Calculated properties

r2SCAN run on Cu₂SrBa (P6₃mc, hexagonal) finished: calculated energy band gap = 0.00 eV
r2SCAN+rVV10 run on Li₄PCl (I4₁/a, tetragonal) finished: calculated density = 1.49 g/cm3, cohesive energy = 3.06 eV atom⁻¹
PBE run on B2 PtSc (Pm3̄m, cubic) finished: V/N = 18.0 Å3/atom; vs measured: volume 17.45 Å³/atom (diffraction)
r2SCAN, from the optical spectrum run on Be₃Th₄C₅ (Pmm2, orthorhombic) finished: ω_p,intra = 3.11 eV
r2SCAN+rVV10 run on Pb₂K₂O₃ (I2₁3, cubic) finished: V/N = 20.8 Å3/atom; vs measured: volume 21.31 Å³/atom (diffraction)
r2SCAN run on ThTiO4 (P21/c) finished: E_f = -3.72 eV atom⁻¹
the Bethe-Salpeter equation (on r2SCAN's bands) run on YLiCl₄ (P2/c, monoclinic) finished: S_1 exciton binding energy (BSE) = 1.136 eV, energy offset ΔE of the lowest optically bright exciton from the lowest singlet state = 16 meV, total oscillator strength f_tot of the first bright exciton = 0.11 per nm³, E(S_1) − E(T_1) = 77.5 meV
r2SCAN run on Au₂KCs (Fm3̄m, cubic) finished: calculated density = 6.68 g/cm3, energy above the lowest-energy combination of other phases = 51 meV per atom, cohesive energy = 2.40 eV atom⁻¹